Os₂ReYSi₂ (space group #65) / optB88-vdW (remark: doubtful) / electronic density of states near the Fermi level (within about 0.2 eV) 0.728 states/eV per atom
ZrNbSi4 (space group Amm2) / PET-MAD-S 1.6 (machine-learned potential) (remark: without LO-TO splitting) / ω_max(Γ) 446 1/cm
strontium zirconium oxide (space group #127) / HSE06@PBE / theoretical lowest direct bandgap 5.380 eV
titanium orthosilicate (space group #44), external pressure of 7.5 GPa / LDA / me* 2.80 m₀
NbBa₂ScO₆ (space group #123) / LDA / E_form -3.46 eV per atom
MoHf₂CN₂ (space group #164) / PBE / V/N 11.4 Å^3/atom
CsK2Fe2O4 (space group Cmcm) / r2SCAN / magnetic moment 0.78 Bohr magnetons per atom
In6GaAlN8 (space group P3m1), +1.5% biaxial strain in the (0001) plane / LDA / out-of-plane strain normal to (0001) -1.084 %
2H-carborundum, (101̄0) in-plane biaxial strain of +1.2% / MEAM (force field) (remark: without LO-TO splitting) / ω_max(Γ) 1214 1/cm [lab value: unstrained SiC (3-layer polytype, F-43m): highest zone-centre phonon = 795 cm⁻¹ (Raman)]
AlAgAu (space group #160), constrained to the AuAgIn lattice / r2SCAN (remark: doubtful) / Fermi-surface average of vF 9.713 10⁵ m/s
rhombohedral perovskite lanthanum aluminum oxide / PBEsol / lowest q = 0 optical phonon frequency ν_opt (minus sign if imaginary) 27.68 1/cm
CuAu-I ordered GaInAs₂ (space group #115), uniaxial [110] strain of -1.5% / AM05 / lowest q = 0 optical phonon frequency ν_opt (minus sign if imaginary) 59.85 1/cm